Calculated properties

crystal  space group  functional  remark  volume [Å³ per atom]  measured
AuBi2Te  R-3m, no. 166  PBEsol  doubtful: it relaxed to a cell whose proportions differ from the given one's by over 8%  28.2  -
Ba2Nb2O7  C2/m, no. 12  r2SCAN+rVV10  -  20.0  -
Zr4TaN4  I4/m, no. 87  r2SCAN  -  12.9  -
SbPS4  C2221  LDA  -  24.1  SbPS4 (P-1): volume 25.58 Å³/atom (293 K, diffraction)
CsRb2I3Br6  C2/m, no. 12  r2SCAN  -  39.1  -
P2S3  Pmn21  HSE06+D3  -  25.7  -
SrZn2GaPb  Fmm2, no. 42  r2SCAN  -  23.1  -
BaTl2MoWO8  R3m, no. 160  HSE06  -  18.7  -